PdGa [P213]
functional: HSEsol
lattice constant a: 4.861 Å
experiment: a = 4.897 Å (295 K, Guinier powder X-ray diffraction)

CaGeO$_{3}$ perovskite [Pnma]
functional: HSEsol
bulk modulus: 214 GPa
experiment: bulk modulus 198 GPa (orthorhombic GdFeO3-type perovskite, ceramic, ultrasonic measurement)

rock-salt BaTe
functional: optB86b-vdW
lattice constant a: 6.988 Å
experiment: a = 6.99 Å (rock-salt, 298 K)

KCl
functional: r2SCAN+D3
static dielectric constant: 5
experiment: static permittivity 5.03 (298 K, at 0.01 MHz)

HgSb4S8 [C2/c], on the r2SCAN+rVV10 structure
functional: r2SCANh
calculated least direct gap: 1.90 eV

CaMg$_{2}$Bi$_{2}$ [P$\bar{3}$m1], on the r2SCAN+rVV10 structure
functional: G₀W₀@r2SCAN
calculated least direct gap: 1.52 eV

Lu5Si3 [P63/mcm]
functional: rVV10
lattice constant a: 8.230 Å
lattice constant c: 6.154 Å
experiment: a = 8.2, c = 6.142 Å (diffraction)

Pb$_{2}$O$_{3}$ [P2$_{1}$/c]
functional: BLYP
volume: 17 Å³ per atom
experiment: volume 15.28 Å³/atom (diffraction)

Mn$_{3}$Ta$_{2}$O$_{8}$ [I4$_{1}$/a]
functional: BLYP
spin moment of Mn: 4.09 μB

dioptase (CuSiO$_{3}$·H$_{2}$O)
functional: BLYP
remark: in its own antiferromagnetic order
net magnetic moment: 0.0 μB per atom

Ga$_{4}$SnS$_{7}$ [Pc]
functional: LDA
calculated band gap: 2.3 eV
experiment: band gap 3.1 eV (monoclinic)

Nb$_{3}$Ir [Pm$\bar{3}$n]
functional: rev-vdW-DF2
volume: 17 Å³ per atom
experiment: volume 16.92 Å³/atom (diffraction)